Sr2Ga2S5 (Pbca): theory against experiment

Volume. Measurements give 23.40 Å³/atom (diffraction). Calculations give 23.59 Å³/atom with DFT-r2SCAN and 23.14 Å³/atom with r2SCAN+rVV10.